Calculated properties

At the MACE-MPA-0 (machine-learned potential) level, orthorhombic SnIrMn2Sc3Ge2 in Amm2 (uniaxial strain ε = +3% along [010]) shows a mean atomic volume of 18 Å³/atom.
According to LAK, monoclinic AlLiSiGeO6 in P2 (+0.5% biaxial strain parallel to (010)) has an electron effective mass of 0.51 mₑ.
According to DFT-r2SCAN, CoCuAl2 in I4/mmm (-2% uniaxial strain along [110]) has an average Poisson strain of 0.755 %.
At the DFT-r2SCAN level, hexagonal CuNi5 in P-6m2 (-0.75% biaxial strain parallel to (0001)) shows a mean atomic volume of 11 Å³/atom.
According to DFT-HSE06, tetragonal Ni2PdPtMn2 in P4/mmm (at a pressure of 4 GPa) has a density of states within about 0.2 eV of the Fermi energy of 0.339 states/eV per atom, a spin polarization near the Fermi level of -40.19 % and a highest spin moment of any atom of 4.206 Bohr magnetons.
At the rev-vdW-DF2 level, CSe2 in P42/mnm (+1.5% shear strain between [110] and [001]) shows a calculated direct band gap of 2.366 eV.
At the r²SCAN+rVV10 level, trigonal W2ReS2Se4 in P3m1 (cell parameters taken from ReTi2S2Se4) shows an average nearest-neighbor distance of 2.507 angstrom and an avg. NN distance at the W site (6 neighbors) of 2.554 angstrom.
Experiment gives CF4 (C2/c) at ambient pressure a volume of 13.32 Å³/atom (diffraction). According to r²SCAN+D3(BJ), α-CF4 in C2/c (at a pressure of 2 GPa) has a mean atomic volume of 11 Å³/atom.
According to DFT-PBEsol, hexagonal Pd6VNb in P-6m2 has a calculated Eg of 0.0 eV.
At the DFT-HSE06 level, tetragonal AgGdSe2 in I41md (at a pressure of 1.5 GPa) shows a calculated Eg of 1.1 eV.
At the DFT-r2SCAN level, rhombohedral B5P2BiSb2 in R3m shows a lattice constant a of 3.561 angstrom, a length of lattice vector c of 43.66 angstrom, a mass density of 5.907 g/cm3 and an average nearest-neighbor distance of 2.104 angstrom.
According to rev-vdW-DF2, trigonal NbTi2S3Te3 in P3m1 has a mean atomic volume of 22 Å³/atom.